Benchmark for Ba3GeO (Pnma)

Lattice thermal conductivity at 300 K. In the lab it is 0.77 W/(m K) (thermal conductivity, polycrystal, 80.4% dense, 300 K, less the electrons' part, laser flash). Calculations give 1.14 W/(m K) with Boltzmann equation in PET-MAD, on a structure that the potential relaxed and DFT didn't, by the Boltzmann equation in a learned potential.